With r²SCAN, we obtain for Hf₄N (Cmce) (under 2.5 GPa pressure) a cell volume per atom of 18.1 A^3/atom.
With r²SCAN, we obtain for Ca₃MoO₉Y₂ (P-3m1) (remark: doubtful) an electron effective mass m* of 0.93 m_e.
With GGA-PBEsol, we obtain for Al₄MnPt₂ (R-3m) a total magnetic moment per atom of 0.28 μB/atom.
Calculations on rock-salt yttrium nitride (Fm-3m) with r²SCAN yield a cell volume per atom of 14.7 A^3/atom. Experimentally, YN (Fm-3m) has a volume of 14.50 Å³/atom (diffraction).
With HSE06@PBE, we obtain for BrCsI₂Sn (Pmmm) a calculated E_gap of 2.05 eV. As measured, BrCsI2Sn (phase not stated) has an optical gap of 1.37 eV (Tauc plot).
With r²SCAN, we obtain for MnGa2Al6 (P-62m) (P-62m order with 0% unlike pairs) a cell volume per atom of 15.4 A^3/atom.
With r²SCAN, we obtain for Fe₄GaSc (F-43m) (parallel spins) a total magnetic moment per atom of 1.48 μB/atom.
Calculations on ZnHgS2 (P21/m) with HSEsol yield a calculated Eg (direct) of 1.656 eV and a directionally averaged hole effective mass (harmonic mean) of 0.384 m_e.
With rev-vdW-DF2, we obtain for Br₆MnRu (C2/m) a cell volume per atom of 26.2 A^3/atom.
With r2SCAN+SOC, we obtain for BaNb₅O₈ (P4/m) (+0.75% isotropic strain within the (001) plane) a DOS near EF (about ±0.4 eV) of 0.167 states/eV per atom.
Calculations on Bi₂GeSb₂Te₇ (P-3m1) with r²SCAN yield an electron effective mass m* of 0.18 m_e.
Calculations on Au₄CoZr₅ (P4/mmm) with SevenNet-l3i5 (machine-learned potential) yield a lowest zone-center optical phonon frequency (negative if imaginary) of 18.79 1/cm.
With HSE, we obtain for As₂HfMn₂ (I4/mmm) a calculated E_gap of 0.00 eV.
Calculations on AgCdInSe₃ (P1) (Cm-ordered, unlike-pair fraction 71%) with r²SCAN yield a cell volume per atom of 28.4 A^3/atom.
With DFT-LDA, we obtain for MoO₆TiZr (Cm) (at the lattice parameters of HfZrMoO₆) a largest atomic spin magnetic moment of 1.438 μB.
Calculations on MoS₄Se₂Sn₂ (C2/m) (-2% isotropic strain within the (001) plane) with r2SCAN+rVV10 yield a cell volume per atom of 22.5 A^3/atom.